First-principles data

r2SCAN run on rhombohedral I6O18Rb2Ti (R-3) finished: elastic shear modulus = 22 GPa, Young's modulus (Y) = 53 GPa
r2SCAN run on tetragonal Ga2GeMgP4 (I-4) finished: density = 3.54 g/cm^3, energy above the convex hull of competing phases = 36 meV atom⁻¹, cohesive energy = 3.53 eV per atom
r2SCAN run on monoclinic Pd5Hg intermetallic (Cm) finished: E_f = -0.08 eV per atom
r²SCAN+rVV10 run on monoclinic magnesium tin selenide Mg25SnSe27 (Cm) finished: E_f = -1.36 eV per atom
r2SCAN run on orthorhombic CsCuSSe2Th (Cmcm) finished: elastic shear modulus = 21 GPa, Young's modulus (Y) = 51 GPa
r2SCAN run on rhombohedral scandium thorium hafnium nitride Sc6ThHf7N14(10-11) slab (R-3) finished: surface energy γ = 1.88 J m⁻²
r²SCAN+U run on monoclinic LaMgNaO6W (P21) finished: E_f = -2.91 eV per atom
r2SCAN run on rhombohedral magnesia (MgO) (R-3m) finished: ε_∞ (r2SCAN) = 3.00 [measured: MgO (phase not stated): electronic permittivity 2.95 (optical frequencies)]
r2SCAN run on orthorhombic LaNiGa7 intermetallic (Cmcm) finished: net magnetization = 0.00 μ_B/atom
r2SCAN run on Na2CuP (Cmcm) finished: cell volume per atom = 19.4 Å^3/atom [measured: volume 20.05 Å³/atom (diffraction)]
r2SCAN run on Ca2CuO3 (Immm) finished: largest atomic magnetic moment = 0.48 μB, μ_0M = 0.00 T, energy gain of the FM state over the most stable alternative spin configuration = -84.5 meV per magnetic atom [measured: ordered moment 0.1 μB (for Cu, approximate value)]
a fit to the RPA's screening (on r²SCAN's bands) run on monoclinic bismuth magnesium oxide Bi2Mg3O6 (C2/m) finished: inverse screening radius = 1.22 Å⁻¹
r2SCAN run on monoclinic Au2BGaGe30Ni26Pt4 (Pm) finished: net magnetization = 0.00 μ_B/atom
r2SCAN run on Al2SbP (I-42d) finished: net magnetization = 0.00 μ_B/atom
r²SCAN+rVV10 run on orthorhombic lithium tin telluride Li2SnTe2 (Pnma) finished: cell volume per atom = 27.1 Å^3/atom
r2SCAN run on hexagonal B8Bi2Sc3Zr2 (P-6m2) finished: E_f = -0.82 eV per atom
r2SCAN run on tetragonal strontium tungsten molybdenum oxide Sr2WMoO8 (I-4) finished: E_f = -2.83 eV per atom
PBEsol run on rhombohedral Ag4Cd2Al3 intermetallic (R-3m) finished: E_f = -0.07 eV per atom
r²SCAN+rVV10 run on chalcopyrite cadmium silicon arsenide (I-42d) finished: net magnetization = 0.00 μ_B/atom
r²SCAN+U run on monoclinic copper magnesium oxide CuMg4O5(010) slab (C2/m) finished: surface energy γ = 1.00 J m⁻²
r²SCAN+rVV10 run on rhombohedral tin(II) telluride (SnTe) (R-3) finished: E_f = -0.11 eV per atom [measured: SnTe (Fm-3m): formation enthalpy -60.6 kJ/mol (give or take 0.043, at 298 K, by mass spectrometry of the vapour)]
learned potential, on a structure that it relaxed and DFT didn't run on ZnHfTe (P4/nmm), (001) surface, slab: large finished: MLIP adsorption energy of H (MLIP-relaxed structure, no DFT relaxation) = -0.22 eV, MLIP adsorption energy of S (MLIP-relaxed structure, no DFT relaxation) = 0.58 eV, hydrogen adsorption energy minus sulfur adsorption energy from a machine-learning force field (MLFF), on an MLFF-optimised structure not optimised by DFT = -0.80 eV
HSE06 run on trigonal lead tin iodide PbSn2I6 (P-31m) finished: calculated energy gap = 2.61 eV
r2SCAN run on Y5ZrAl3Si6 (Imm2) finished: mean E_vac for a set of vacancies = 2.11 eV